1. Mg₂CrO₄ (magnesium chromium oxide) in Fd3̄m, No. 227: r2SCAN+U computed least direct gap 1.88 eV
2. Na5LiSi2O7 in P1: HSE06 computed least direct gap 5.34 eV
3. Lu₂CoHfO₆ (lutetium cobalt hafnium oxide) in P2₁/c, No. 14: r2SCAN+U computed least direct gap 3.58 eV
4. HgZn₂F₆ (mercury zinc fluoride) in C2/m, No. 12: HSE06 computed least direct gap 4.22 eV, density 5.86 g/cm³, energy above competing phases 14 meV/atom
5. chalcopyrite magnesium silicon diphosphide: r2SCANh computed least direct gap 2.08 eV, density 2.29 g/cm³, energy above competing phases -78 meV/atom [expt.: band gap 2.34 eV (chalcopyrite, UV-vis-NIR transmittance), density 2.29 g/cm³ (chalcopyrite, from lattice constants)]
6. alpha-uranic oxide in P3̄m1, No. 164: r2SCAN+rVV10 computed least direct gap 2.23 eV [expt.: UO3 (P21): band gap 2.17 eV (experimental value quoted from Idriss)]
7. antimony sesquioxide in C2/m, No. 12: PBE computed least direct gap 3.12 eV [expt.: Sb2O3 (Pccn): optical gap 3.32 eV (taking the transition as direct, at an unstated temperature, by diffuse reflectance, on a powder)]
8. CsLiTe (cesium lithium telluride) in P4/nmm, No. 129: HSE06 computed least direct gap 3.14 eV
9. CaH(BH4) in R3: HSE06 computed least direct gap 4.93 eV
10. LuScZrO5 in Cc: r2SCAN computed least direct gap 4.67 eV
11. Ta₂SiO₇ in P2₁, No. 4: PBE computed least direct gap 3.23 eV
12. beta-Li3N in P63/mmc: HSE06 computed least direct gap 3.34 eV, density 1.74 g/cm³, energy above competing phases -261 meV/atom [expt.: Li3N (P6/mmm): density 1.27 g/cm³]
13. vanadium(IV) oxyfluoride in P4mm, No. 99: r2SCAN+rVV10 computed least direct gap 1.36 eV
14. Hf-Au-Al compound HfAuAl in F4̄3m, No. 216: PBE computed least direct gap 0.69 eV
15. AgTcCl6 in Pc: r2SCAN+rVV10 computed least direct gap 0.49 eV
16. Cs₂Tl₅SbF₁₀ in P4mm, No. 99: HSE06 computed least direct gap 4.06 eV
17. TlLuSe₂ (thallium lutetium selenide) in Fd3̄m, No. 227: HSE06 computed least direct gap 2.02 eV
18. calcium fluosilicate in R3̄m, No. 166: r2SCAN0 computed least direct gap 11.60 eV, density 3.58 g/cm³, energy above competing phases 45 meV/atom [expt.: CaSiF6 (phase not stated): density 2.662 g/cm³ (290.7 K)]
19. Mg2VO3 in C2/m: r2SCAN computed least direct gap 1.86 eV
20. CsTaI₆ (cesium tantalum iodide) in P3̄1c, No. 163: HSE06 computed least direct gap 1.87 eV
21. caesium hexafluorozirconate in P6₃mc, No. 186: HSE06 computed least direct gap 9.32 eV
22. RbCdSb (rubidium cadmium antimonide) in P4/nmm, No. 129: HSE06 computed least direct gap 0.19 eV
23. Rb₃PdH₃ (rubidium palladium hydride) in P4/mbm, No. 127: HSE06 computed least direct gap 2.55 eV
24. KAcS₂ (potassium actinium sulfide) in P6₃/mmc, No. 194: HSE06 computed least direct gap 3.90 eV, computed band gap with spin-orbit coupling 3.71 eV, density 4.36 g/cm³, energy above competing phases 11 meV/atom
25. AgBiP₂Se₆ in R3̄, No. 148: HSE06 computed least direct gap 2.06 eV [expt.: smallest direct gap 1.67 eV (20 K, micro-thermoreflectance)]
26. lithium borofluoride in I4̄, No. 82: PBE0 computed least direct gap 11.03 eV, density 1.62 g/cm³ [expt.: LiBF4 (P3121): density 1.967 g/cm³]
27. KGeON in Pca21: HSEsol computed least direct gap 4.59 eV, density 3.97 g/cm³, energy above competing phases -65 meV/atom
28. MgFe₂F₇ (magnesium iron fluoride) in P1̄, No. 2: r2SCAN+U computed least direct gap 0.71 eV
29. chromic arsenate in P2₁/c, No. 14: PBE+U computed least direct gap 1.88 eV
30. NaAgAl₂S₄ (sodium silver aluminum sulfide) in Pc, No. 7: HSEsol computed least direct gap 3.88 eV, density 2.99 g/cm³, energy above competing phases 12 meV/atom
31. LiSi2N3 in Cmc21: HSE06 computed least direct gap 6.99 eV, density 3.02 g/cm³, energy above competing phases -106 meV/atom
32. CuGeI3 in P3m1: HSE06 computed least direct gap 1.46 eV